Computed values

Zn5MgO6 (space group R3, rhombohedral) (+1.5% biaxial strain in the (10-10) plane) was studied in GGA-PBEsol, where its me* equals 0.18 mₑ.
Within GFN1-xTB (tight binding), In3PAs2 (space group P6_3mc, hexagonal) is found to have an isotropic shear modulus μ (Hill approximation) of 17.47 GPa, a VRH Young's modulus of 47.61 GPa, a c11 of 82.02 GPa, a c12 of 47.15 GPa, a c13 of 39.69 GPa and a c33 of 104.9 GPa.
Within RPBE, Al8C3Si3 (space group Cm, monoclinic) (+2% biaxial strain in the (001) plane, other dimensions held) is found to have a calculated energy gap of 0.00 eV.
scandium (space group Im-3m, cubic) was studied in GGA-PBE, where its c44 equals 32.03 GPa and its ν (Hill average) equals 0.412. As measured, Sc (hcp, α, P63/mmc) has a Poisson's ratio of 0.279 (298 K).
AlNiCoMn (space group P4mm, tetragonal) (+2.25% shear strain between [110] and [001]) was studied in GGA-PBE, where its magnetic moment per atom equals 1.14 μB/atom. In the lab, unstrained AlNiCoMn (alloy, Pm-3m) shows a saturation moment per atom of 1.175 μB (5 K, magnetisation isotherm to 50 kOe).
In4N2PSb (space group Cm, monoclinic) (+2% biaxial strain in the (001) plane, other dimensions held) was studied in r2SCAN+SOC, where its DOS within ~0.2 eV of EF equals 0.179 states/eV per atom.
SnTiSr2O6 (space group Fm-3m, cubic) (-0.8% uniaxial strain along [110]) was studied in PET-OMat-S (machine-learned potential), where its mean atomic volume equals 13.0 Å^3/atom.
Sc2H3P3O9 (space group P63/m) (+2.4% biaxial strain in the (0001) plane) was studied in GGA-PBE, where its mean atomic volume equals 15.1 Å^3/atom. Measurements on unstrained Sc2H3P3O9 (P63/m) find a volume of 13.52 Å³/atom (293 K, diffraction).
RuLaSr2O6 (space group R-3, rhombohedral) (-3% biaxial strain in the (11-20) plane) was studied in vdW-DF (remark: doubtful: the gap is so narrow that the bands may be inverted), where its hole effective mass mh* harmonically averaged over directions equals 3.429 mₑ.
Within GGA-PBEsol, a nanosheet of AlPd5I2 (-1.5% uniaxial strain in its plane, at right angles to a shortest lattice vector) is found to have an average nearest-neighbor distance of 2.665 Å, a vertical distance between the top and bottom atoms of 7.214 Å, a distance from palladium to the closest atom in its first coordination shell of 2.651 Å, a distance from palladium to the furthest atom in its first coordination sphere of 2.827 Å and an in-plane transverse strain of 0.382 %.
ZnCdSiTe4 (space group Aem2, orthorhombic) was studied in PET-OMat-S (machine-learned potential), where its mean atomic volume equals 33.6 Å^3/atom.
Ge3Si11 (space group R3m) (-1% uniaxial strain along [0001]) was studied in Tersoff (force field), where its E_strain equals 1.064 meV per atom and its uniaxial stress (tension positive) equals -1.656 GPa.